DFT results

formula	space group	theory	result	experiment
chalcopyrite cadmium tin phosphide	-	HSEsol	cell parameter a 5.874 Å; length of lattice vector c 11.490 Å	a = 5.9, c = 11.52 Å
Bi$_{2}$Pb$_{3}$S$_{6}$	Cmcm	optB86b-vdW	cell parameter a 4.096 Å; cell parameter along the b axis 13.455 Å; length of lattice vector c 20.709 Å	a = 4.09, b = 13.58, c = 20.51 Å (diffraction, on the paper's own axes)